BaZn3S4 (space group I-4m2)
functional: r2SCAN meta-GGA
modulus of elasticity in shear: 34.4 GPa
Young's modulus (Y): 88.4 GPa

Mg2Pd5HgPb2 (space group R3m, #160)
functional: r2SCAN meta-GGA
modulus of elasticity in shear: 21.3 GPa
Young's modulus (Y): 59.9 GPa

PrPdSb (space group P63mc)
functional: r2SCAN meta-GGA
modulus of elasticity in shear: 37 GPa
Young's modulus (Y): 98 GPa

Ba2AsCl (space group P3m1, #156)
functional: r2SCAN+rVV10
modulus of elasticity in shear: 12 GPa
Young's modulus (Y): 31.5 GPa

CaHSeI (space group C2/m)
functional: r2SCAN+rVV10
modulus of elasticity in shear: 10.1 GPa
Young's modulus (Y): 25.6 GPa

Ga3As2SCl (space group Pmn21)
functional: vdW-DF3-opt2
modulus of elasticity in shear: 15.5 GPa
Young's modulus (Y): 39.8 GPa

LuSeF (space group P4/nmm)
functional: r2SCAN meta-GGA
modulus of elasticity in shear: 53 GPa
Young's modulus (Y): 137 GPa

NdPO4 (space group P6222)
functional: r2SCAN meta-GGA
modulus of elasticity in shear: 55 GPa
Young's modulus (Y): 140 GPa
observed: NdPO4 (P21/c): Young's modulus = 164 GPa (polycrystal); NdPO4 (monazite, P21/c): shear modulus = 61 GPa

CsYO2 (space group P63/mmc, #194)
functional: r2SCAN meta-GGA
modulus of elasticity in shear: 44 GPa
Young's modulus (Y): 113 GPa

Na2Sr2Ti4VSi2O16(PO4) (space group C2)
functional: r2SCAN meta-GGA
modulus of elasticity in shear: 50 GPa

AuGaS2 (space group R-3m)
functional: r2SCAN+rVV10
modulus of elasticity in shear: 24.3 GPa
Young's modulus (Y): 66.7 GPa

ordered BaMgSe0.5S1.5 (space group C2/m, #12)
functional: r2SCAN+rVV10
modulus of elasticity in shear: 23.3 GPa
Young's modulus (Y): 59.9 GPa